Calculated properties

We ran r2SCAN+rVV10 on HgCdSeS (R3m) and found that its bulk modulus is 58 GPa.
When CuScSeS (P3m1) is calculated with r2SCAN, the bulk modulus is 83 GPa.
When perovskite TmRhO3 is calculated with r2SCAN+rVV10, the bulk modulus is 219 GPa.
When ScNiAl2 (Cmcm) is calculated with PBEsol, the bulk modulus is 114 GPa.
We ran r2SCAN+rVV10 on ordered Sr0.75Ca0.25O (Pm-3m) and found that its bulk modulus is 101 GPa.
When potassium trimolybdate (C2/c) is calculated with r2SCAN, the bulk modulus is 25 GPa.
We ran r2SCAN on pseudobrookite Ga2TiO5 and found that its bulk modulus is 188 GPa.
When Ag3TiTe4 (Cmmm) is calculated with r2SCAN+rVV10, the bulk modulus is 65 GPa.
We ran r2SCAN on Co13Ir2 (P-1) and found that its bulk modulus is 215 GPa.
When arsenopyrite-type RuSbTe (P21/c) is calculated with r2SCAN, the bulk modulus is 114 GPa.
We ran r2SCAN+rVV10 on InGe2Sb (I-42d) and found that its bulk modulus is 53 GPa.
We ran r2SCAN on Ra3Cr2Se6 (R-3c) and found that its bulk modulus is 47 GPa.
When Sr3Ir (Pnma) is calculated with r2SCAN, the bulk modulus is 26 GPa.
We ran r2SCAN+U on CuMg4O2(AsO4)2 (P-1) and found that its bulk modulus is 66 GPa.
We ran r2SCAN on Ta3Al (Pm-3n) and found that its bulk modulus is 186 GPa.
We ran r2SCAN on SrPt6P2 (Pa-3) and found that its bulk modulus is 183 GPa.
When strontium orthostannate (Imma) is calculated with r2SCAN, the bulk modulus is 98 GPa. In experiments on Sr2SnO4 (I4/mmm), the bulk modulus is 122 GPa (powder, synchrotron XRD in a diamond anvil cell).
When Gd6TeO12 (R-3) is calculated with r2SCAN, the bulk modulus is 148 GPa.
When La2NiN3 (Immm) is calculated with r2SCAN, the bulk modulus is 156 GPa.
When AuIn3O6 (C2/m) is calculated with r2SCAN+rVV10, the bulk modulus is 100 GPa.
When NbCrSi (P-62m) is calculated with PBEsol, the bulk modulus is 227 GPa.
When Hf6NiTe2 (P-62m) is calculated with r2SCAN, the bulk modulus is 132 GPa.
When magnesium cyanamide (R-3m) is calculated with r2SCAN, the bulk modulus is 106 GPa.
When Ru3Rh7 (P-6m2) is calculated with r2SCAN, the bulk modulus is 297 GPa.
We ran r2SCAN on YMn2Si2 (I4/mmm) and found that its bulk modulus is 128 GPa.
When Ga4SnSb2Se (I-42m) is calculated with r2SCAN+rVV10, the bulk modulus is 53 GPa.
When half-Heusler MnNiSb (F-43m) is calculated with r2SCAN, the bulk modulus is 111 GPa.
We ran r2SCAN on rhombohedral cesium lead fluoride and found that its bulk modulus is 33 GPa.
We ran r2SCAN+rVV10 on iron thioaluminate (P-3m1) and found that its bulk modulus is 43 GPa.
We ran r2SCAN on Ba2LuTaO6 (Fm-3m) and found that its bulk modulus is 157 GPa.
When NiMnP2O7 (C2) is calculated with r2SCAN+U, the bulk modulus is 137 GPa.
We ran r2SCAN on CdI2-type YbI2 (P-3m1) and found that its bulk modulus is 9 GPa.